Al₂GaPSb₂ in #156 by MVS => calculated band gap 0.54 eV
AlNi₂Mg in #123, +2.25% uniaxial deformation along [110] by PBEsol+DMFT => largest lasting moment of a d shell in the paramagnet 0.067 μB, largest instantaneous moment of a d shell 0.904 μB, mass enhancement of the quasiparticles 1.217
VNa₃O₄ in #121 by GGA-PBEsol => volume 14.8 Å³/atom
ordered Ga₀.₄Al₀.₆N in #160 by r2SCAN meta-GGA => volume 10.8 Å³/atom
WMoGe2Si2 in Cm by r2SCAN meta-GGA => lattice constant a 8.630 Å, lattice constant b 3.263 Å, lattice constant c 6.544 Å, density 9.369 g/cm³, mean distance to the nearest neighbour 2.605 Å, β of the conventional cell 112.2 °
NiCoTe₂O₂ in #99 by OFR2 => density of states within about 0.4 eV of the Fermi level 0.581 states/eV per atom, spin polarisation near the Fermi level 12.81 %, largest spin moment on one atom 0.680 μB
ordered PbGe₀.₂₅Sn₀.₇₅ in #3 by GGA-PBEsol => density of states within about 0.2 eV of the Fermi level 0.201 states/eV per atom
RuTi in #65 by GGA-PBEsol => volume 14.3 Å³/atom [experiment: RuTi (Pm-3m): volume 14.47 Å³/atom (diffraction)]
AgIrHfSc in #216, using the ScHfIrRh cell parameters by GGA-PBEsol => resistivity at 300 K 33.5 μΩ cm
BiSbF₆ in #38 by PET-MAD-S 1.6 (machine-learned potential) => formation energy -2.50 eV/atom
Ta₃HfC₄ in #65 by r²SCAN+D3(BJ) => volume 11.3 Å³/atom
Ca₂AsSb₂ in #71 by GGA-PBEsol => calculated band gap 0.00 eV